triclinic Ca₁₆CoSi₇O₃₂ (space group P1); r²SCAN0; mean atomic volume 12.2 Å³/atom
orthorhombic NbPt₃ (space group Pmmn); r2SCAN meta-GGA; mean atomic volume 15.6 Å³/atom [expt.: NbPt3 (P21/m): volume = 15.35 Å³/atom (diffraction)]
monoclinic Nb₂PdTe₆ (space group C2/m); vdW-DF3-opt2; mean atomic volume 26.6 Å³/atom
orthorhombic Rh₅Ge₃ (space group Pbam); r2SCAN meta-GGA; mean atomic volume 14.2 Å³/atom
monoclinic V₂W₅Mo₅ (space group C2/m); r2SCAN meta-GGA; mean atomic volume 15.3 Å³/atom
triclinic IrNb₁₅S₃₂ (space group P1); r2SCAN meta-GGA; mean atomic volume 20.8 Å³/atom
monoclinic MoO₂(NO₃)₂ (space group P2₁/c); r²SCAN+rVV10; mean atomic volume 13.2 Å³/atom
tetragonal Pd₅ZnSe (space group P4/mmm); r2SCAN meta-GGA; mean atomic volume 15.7 Å³/atom
monoclinic YIn₈Ga₁₆Al₇O₄₈ (space group C2); r²SCANh; mean atomic volume 11.1 Å³/atom
monoclinic BiCd₂AlO₆ (space group P2₁/c); r2SCAN meta-GGA; mean atomic volume 11.5 Å³/atom
monoclinic Ti₈C₃N₂ (space group C2/m); DFT (PBEsol); mean atomic volume 11.8 Å³/atom
trigonal Co₄Ta₂O₉ (space group P-3c1); r2SCAN meta-GGA; mean atomic volume 10.8 Å³/atom
trigonal InTe₂ (space group P-3m1); r²SCAN+rVV10; mean atomic volume 30.1 Å³/atom
tetragonal CdIn₂SiAs₄ (space group I-42m); r²SCAN+rVV10; mean atomic volume 25.9 Å³/atom
Te (space group P3121); r2SCAN meta-GGA; mean atomic volume 36.4 Å³/atom [expt.: volume = 33.94 Å³/atom (diffraction)]
LiPd3 (space group Pm-3m); r2SCAN meta-GGA; mean atomic volume 14.2 Å³/atom
orthorhombic CaCdSiSe₄ (space group Ama2); r²SCAN+rVV10; mean atomic volume 25.4 Å³/atom
orthorhombic BaGeN₂ (space group Cmce); r2SCAN meta-GGA; mean atomic volume 16.6 Å³/atom
cubic MnRh₂O₄ (space group Fd-3m); HSE06 hybrid DFT; mean atomic volume 11.3 Å³/atom
triclinic Zr₇Ta₈ReC₁₆ (space group P-1); DFT (PBEsol); mean atomic volume 11.6 Å³/atom
tetragonal Sr₂Ca₂As₂O (space group I4/mmm); r²SCAN+rVV10; mean atomic volume 24.2 Å³/atom
triclinic Mg₈CdZn₃Te₁₂ (space group P1); r²SCAN+rVV10; mean atomic volume 32.1 Å³/atom
monoclinic LiCN₅H₂ (space group P2₁/c); r²SCAN+rVV10; mean atomic volume 9.2 Å³/atom
BaSnSi3O9 (space group P-6c2); HSE06 hybrid DFT; mean atomic volume 13.9 Å³/atom [expt.: volume = 13.77 Å³/atom (diffraction)]